CsDySiS4 (P212121): theory against experiment

Volume
- calculated, r²SCAN: 27.13 Å³/atom
- calculated, r2SCAN+rVV10: 26.29 Å³/atom
- expt.: 26.71 Å³/atom (diffraction)